Calculated properties

Within SevenNet-l3i5 (machine-learned potential), GaScAl2O6 in Imm2, No. 44 (remark: doubtful: the cell is unstable against strain in DFT) is found to have a bulk modulus of 192 GPa. titanium monosilicide in Cmmm, No. 65 was studied in AM05, where its volume equals 14.0 Å³ per atom. Within HSE03, yttrium oxyselenide in P-3m1, No. 164 (at the lattice parameters of La2O2Se) is found to have a calculated smallest direct gap of 2.616 eV. Within PBEsol, KPb2 in Fd-3m, No. 227 is found to have a longitudinal speed of sound in a polycrystal of 2.161 km/s, a transverse speed of sound in a polycrystal of 0.953 km/s and an elastic Debye temperature of 97.79 K. Within PBE, Sc2InN3 in P-3m1, No. 164 is found to have a mean electron effective mass of 0.53 electron masses. manganese(II) telluride in P63/mmc, No. 194 (at 0.5 GPa) was studied in PBEsol, where its volume equals 21.2 Å³ per atom. As measured, MnTe (P63/mmc) at ambient pressure has a volume of 25.25 Å³/atom (diffraction). Within SevenNet-l3i5 (machine-learned potential), lead sulphate in Pmn21, No. 31 is found to have a volume of 15.8 Å³ per atom. A sheet of Ta3SnS8 was studied in optB86b-vdW, where its work function equals 5.33 eV. Ti3Ag in Pm-3m, No. 221 (ε_biax = +2% in the (001) plane) was studied in PBE (remark: doubtful), where its net magnetic moment equals 0.27 μB per atom. Within PBEsol, LaPdCu4 in R3m, No. 160 (at 6 GPa) is found to have a lattice constant a of 4.906 Å, a lattice constant c of 12.80 Å, a density of 9.323 g/cm³, a mean distance to the nearest neighbour of 2.583 Å, a shortest distance from La to its first shell of neighbours of 2.877 Å and a longest distance from La to its first shell of neighbours of 3.114 Å. Within r²SCAN, ScInSiGeO7 in P1 is found to have a volume of 12.3 Å³ per atom. Within SevenNet-0 (machine-learned potential), rock-salt SrSe in Fm-3m (-1.2% uniaxial strain along [001]) is found to have a volume of 31.1 Å³ per atom. When unstrained SrSe (Fm-3m) is measured, the volume is 30.23 Å³/atom (diffraction). C in Fd-3m (-1.5% biaxial strain in the (111) plane) was studied in non-SCC DFTB (tight binding), where its calculated smallest direct gap equals 7.616 eV. As measured, unstrained C (diamond, Fd-3m) has a smallest direct gap of 7.3 eV (Γ25'v to Γ15c). calcite-type SrCO3 in R-3c (+3% uniaxial strain along [1-100], other dimensions held) was studied in PBEsol, where its mean electron effective mass equals 0.67 electron masses. Within PBEsol, BaBi2Pb in P4/mmm, No. 123 is found to have a volume of 32.3 Å³ per atom. Within PET-MAD-S 1.6 (machine-learned potential), HfZrN2 in P4mm, No. 99 is found to have an elastic constant C44 of 98.60 GPa, a Poisson's ratio (Hill average) of 0.245, a longitudinal speed of sound in a polycrystal of 6.171 km/s, a transverse speed of sound in a polycrystal of 3.584 km/s and an elastic Debye temperature of 518.6 K.